crystal	space group	system	theory	remark	result	experiment
B2 Ba2 Ca1 O6	C2/m	-1% biaxial strain parallel to (001)	PET-OMAD-S (machine-learned potential)	-	average volume per atom 13 Å3/atom	unstrained B2 Ba2 Ca1 O6 (C2/m): volume 13.76 Å³/atom (diffraction)
Co1 Fe1 Te2	-	ultrathin sheet, biaxially strained in plane by +2.25%	DFT (PBE)	doubtful	work function φ 3.9 eV	-
Na3LiEu2Si8	Ima2	-	PBE+U	-	average volume per atom 23 Å3/atom	-
Ge1 O8 Si1 W2	Cmm2	-	DFT (PBEsol)	-	DOS near EF (about ±0.4 eV) 0.280 states/eV per atom	-
Hg6 S1 Se2 Te3	P3m1	applied [0001]–[11̄00] shear of +5.4%	rSCAN	-	calculated electronic band gap 0.0 eV	-
N2 Sc1 Y1	C2/m	lattice fixed to that of ScInN₂	DFT (PBEsol)	-	average nearest-neighbor distance 2.222 Å; mean distance between the yttrium site and the 6 closest atoms 2.321 Å	-
ScAl7N8	Pm	-	PBEsol0	-	calculated Eg (direct) 5.845 eV	-
Ge1 Hf2 O8 Si1	Imm2	-	HSE03	-	calculated electronic band gap 4.0 eV	-
Mg3 O4 Zn1	Imma	-	SevenNet-l3i5 (machine-learned potential)	-	average volume per atom 10 Å3/atom	-
Pb2 S1 Se1	P4/mmm	-1% strain applied along the [001] axis	MACE-MPA-0 (machine-learned potential)	-	average volume per atom 29 Å3/atom	-
MgCd2HgS4	Cm	on the lattice of MgCd2HgSe4	DFT (PBEsol)	-	electron band mass 0.11 m_e	-
Al2 Lu1 O6 Sc1	P3̄m1	-	SevenNet-l3i5 (machine-learned potential)	-	average volume per atom 11 Å3/atom	-
Hf1 S2 Se2 Ti1	-	ultrathin sheet, biaxially strained in plane by +0.5%	DFT (PBE)	doubtful	DOS near EF (about ±0.2 eV) 0.108 states/eV per atom	-
C1 Na4 S1 Sr1	P6̄m2	-	DFT (PBEsol)	-	average volume per atom 23 Å3/atom	-
hexagonal La₂O₃	-	-0.5% biaxial strain parallel to (0001)	DFT (PBE)	-	lowest ω_opt(Γ) (< 0 if imaginary) 97.64 cm⁻¹; one-third of the trace of the high-frequency dielectric tensor 4.747	unstrained La2O3 (P-3m1): electronic permittivity 4 (refractive index squared)
Ga1 Sn1 V3	Pnma	-	DFT (PBE)	-	largest single-site spin moment (m_max) 0.800 Bohr magnetons	-
Cd4SnS6	Cc	-	DFT (PBEsol)	-	directionally averaged hole effective mass (harmonic mean) 0.489 m_e	-
Au1 Cu1 Nb2 Sc2	Cm	-	PET-OMAD-S (machine-learned potential)	-	lowest ω_opt(Γ) (< 0 if imaginary) 56.96 cm⁻¹	-
monoclinic Ag₂CO₃	-	+1.5% biaxial strain parallel to (100)	vdW-DF-C09	-	strain energy 2.157 meV atom⁻¹; direction-averaged in-plane stress σip (positive for tension) 1.964 GPa	-
Ge2 S1 Se1	P4/mmm	-	DFT (PBEsol)	-	average volume per atom 20 Å3/atom	-
TiSiC2	P63mc	-	DFT (PBEsol)	-	bulk modulus K 188 GPa	-
Al3 Co1 Ni2	P4/mmm	+2% biaxial strain parallel to (001), zero out-of-plane strain	r2SCAN meta-GGA	-	calculated electronic band gap 0.0 eV	-
N2 O1 Ti2	Cmc2₁	-1% biaxial strain parallel to (100)	SevenNet-0+D3(BJ) (machine-learned potential)	-	average volume per atom 15 Å3/atom	-
Hf1 S4 Zr1	P4̄m2	-	DFT-LDA	without LO-TO splitting	maximum zone-center phonon frequency (no LO-TO splitting) 380 cm⁻¹	-